First-principles data

Q: What does r²SCAN+D3(BJ) give for 2H-WSe2 (pressure: 3 GPa)?
A: The V/N is 19.5 A^3/atom.
Experiment gives WSe2 (P63/mmc) at ambient pressure a volume of 20.15 Å³/atom (diffraction).

Q: What does PBEsol give for Al4Ru2Ti3Sc3 (space group #139)?
A: The electronic density of states near the Fermi level (within about 0.4 eV) is 0.788 states/eV per atom.

Task: estimate the r²SCAN+rVV10 result for Sb2Te3 (space group #164).
Answer: computed electronic band gap 0.38 eV
Experiment gives Sb2Te3 (phase not stated) a band gap of 0.3 eV (approximate value, p-type).

Q: What does optB86b-vdW give for VSn3S7Te (space group #156)?
A: The electronic density of states near the Fermi level (within about 0.4 eV) is 0.267 states/eV per atom, the spin polarization near the Fermi level is 62.52 % and the highest spin moment of any atom is 1.364 μB.

Task: estimate the r²SCAN result for ScAuO2 (space group R-3m) (+3% biaxial strain in the (0001) plane, other dimensions held).
Answer: computed electronic band gap 2.36 eV

Task: estimate the HSE06 result for PtIrCu2 (space group Fm-3m).
Answer: electronic density of states near the Fermi level (within about 0.2 eV) 0.872 states/eV per atom and average Fermi velocity 3.530 10⁵ m/s

Task: estimate the r²SCAN+SOC result for AgNi5 (space group #123) (with the lattice vectors of Pd5Ag).
Answer: computed electronic band gap 0.00 eV

Task: estimate the HSE06 result for PdRuTi4 (space group #123).
Answer: K0 170 GPa

Q: What does LDA give for perovskite ZnKF3?
A: The V/N is 12.6 A^3/atom.
Measurements on ZnKF3 (Pm-3m) find a volume of 13.29 Å³/atom (diffraction).

Q: What does PBEsol give for BaPdBiO6 (space group P312)?
A: The softest optical mode frequency at q = 0 (negative if unstable) is 89.39 cm^-1.

Task: estimate the PBEsol result for Nb2Si3C5 (space group #160) (remark: without LO-TO splitting).
Answer: top zone-centre optical mode 829 cm^-1

Task: estimate the PBEsol result for Ga7As4Sb3 (space group R3m) (at 8 GPa).
Answer: V/N 22.7 A^3/atom